formula & space group & case & expt. & theory & remark & result \\
\hline
Cu3N (copper nitride) & Pm-3m, No. 221 & - & a = 3.817 Å (anti-ReO3), density = 5.84 g/cm³ (D0_9) & DFT (r2SCAN) & - & length of lattice vector a 3.787 Å; mass per unit volume 6.255 g/cm^3; mean NN distance 1.894 Å \\
RbNaCdSe2 (rubidium sodium cadmium selenide) & I-4m2, No. 119 & - & - & mBEEF & - & harmonic mean of the directional hole effective masses 0.788 m_0 \\
intermetallic CuNi2Co3 & P4/mmm, No. 123 & - & - & DFT-LDA & - & magnetic moment per atom 1.01 μB/atom \\
intermetallic AlZrZn2 & P4/mmm, No. 123 & - & - & SOGGA & - & E_f -0.19 eV per atom \\
Hf3PbO8 & Immm & -3% biaxial strain in the (001) plane & - & GLLB-SC & - & computed band gap 4.06 eV \\
intermetallic MgYAu2Cd2 & P-3m1, No. 164 & - & - & PET-OMAD-S (machine-learned potential) & - & E_f -0.49 eV per atom \\
ordered Cd0.75Hg0.25S0.5Se0.5 & R3m, No. 160 & applied [0001]–[11-20] shear of +3.38% & - & DFT (PBEsol) & - & energy difference ΔE with respect to the unstrained lattice 1.285 meV/atom; tangential stress 0.460 GPa \\
brownmillerite Sr2In2O5 & - & - & - & AM05 & - & computed band gap 1.05 eV \\
ordered IrPTe0.75S0.25 & R3, No. 146 & ε_biax = +3% in the (0001) plane & - & DFT (PBEsol) & - & energy difference ΔE with respect to the unstrained lattice 27.06 meV/atom; avg. in-plane stress (+ = tension) 7.863 GPa \\
W2B (tungsten boride) & I4/mcm, No. 140 & - & volume = 12.26 Å³/atom (diffraction) & DFT (r2SCAN) & - & volume per atom 12.3 A^3/atom \\
Ti2W2N3 (titanium tungsten nitride) & I4/mmm, No. 139 & - & - & PET-OMat-S (machine-learned potential) & - & E_f -0.96 eV per atom \\
chalcopyrite CuGaS2 & - & uniaxial strain ε = -3% along [110] & - & hybrid DFT (HSE06) & - & lowest Γ-point phonon frequency excluding acoustic modes (imaginary reported as negative) 80.14 cm-1 \\
intermetallic Ca2Pd2Li & Immm, No. 71 & - & - & hybrid DFT (HSE06) & - & volume per atom 21.9 A^3/atom \\
Pb3SnSTe3 & R3m & - & - & MS2 & doubtful: it includes the strain energy of another functional's geometry & E_f -0.37 eV per atom \\
intermetallic Nb3Ru & Fm-3m, No. 225 & - & - & PET-OMAD-S (machine-learned potential) & without LO-TO splitting & highest optical phonon frequency at Γ 225 cm-1 \\
SnTe (tin telluride) & Cmc21, No. 36 & - & SnTe (NaCl structure (B1), Fm-3m): formation enthalpy = -61.2 kJ/mol (298 K) & DFT-LDA & doubtful: it includes the strain energy of another functional's geometry & E_f -0.21 eV per atom \\